When TlYCdTe₃ (space group Cmcm, No. 63) is calculated with DFT (r2SCAN), the density is 6.45 g/cc, the E_hull (compound itself excluded from the hull) is 39 meV/atom and the cohesive energy (E_coh) is 3.34 eV atom⁻¹.
When SiO₂ (space group P4̄2₁m, No. 113) is calculated with hybrid DFT (HSE06), the computed min. direct gap is 7.34 eV. Experiment gives SiO2 (P42/mnm) an optical gap of 8.75 eV (single crystal, 290 K, optical absorption threshold).
We ran DFT (r2SCAN) on ScZr₄C₄O (space group I4/mmm, No. 139) and found that its bulk modulus B_0 is 220 GPa.
We ran DFT (r2SCAN) on NaBO₂ (space group R3̄c, No. 167) and found that its mean atomic volume is 10.7 Å3/atom. Experiment gives NaBO2 (R-3c) a volume of 11.08 Å³/atom (diffraction).